Calculated properties

W2Mo3Si3 in Ibam, Bi substituting for Si (next to 4 Mo, 2 Si and 4 W), 16.7% Bi by SCAN → DOS within ~0.4 eV of E_F 0.606 states/eV per atom
monoclinic ordered WSe1.25Te0.75 in Pm, Fe_{W} (site 2 of 4), sublattice concentration 1/8 by r2SCAN+rVV10 → total magnetization of the cell 2 Bohr magnetons, largest single-site spin moment (m_max) 2.670 Bohr magnetons
monoclinic HfVS4 (hafnium vanadium sulfide) in P2/c, 2D sheet, 1 layer thick by r2SCAN+rVV10 → net magnetization 0.17 μB per atom
orthorhombic intermetallic Ti2CuAl in Pmmm, neutral V_{Cu}, simulation box of 32 atoms by GGA-PBE → DOS within ~0.4 eV of E_F 0.979 states/eV per atom
monoclinic Na6BiSbO8 in P2 by LAK → effective mass of electrons 0.47 mₑ
hexagonal NaBaP (sodium barium phosphide) in P-62m by GGA-PBEsol → frequency of the highest optical mode at Γ in the computed cell 207.8 cm-1
tetragonal BaIn2SiGe in I4mm, (100) surface, 4.6 Å thick by GGA-PBEsol → work function 3.64 eV
rhombohedral ScGeSbTe4 in R3m, 2D sheet, 1 layer thick by rev-vdW-DF2 → theoretical direct gap E_g,dir 0.429 eV
rhombohedral ordered Ba0.5Sr0.5O in R-3m, (11-20) surface, 9.6 Å thick by GGA-PBE → γ_surf 0.93 J m⁻²
trigonal In2AlAs3 (indium aluminum arsenide) in P3m1, (11-20) surface, 4.3 Å thick by LDA → ionization potential 5.51 eV
cubic intermetallic Fe3Sn in Fm-3m by GGA-PBEsol → net magnetization 1.53 μB per atom [lab value: Fe3Sn (P63/mmc): saturation moment per atom = 1.7 μB (single crystal, 2 K, SQUID magnetometry)]
orthorhombic ordered GeTe0.5Se0.5 in Pmc21, 2D sheet, 2 ML by PBE0@PBE (remark: doubtful: the cells may differ in a second way, such as a distortion that only some of them made, so their differences needn't come from the stated change) → ionization potential 4.73 eV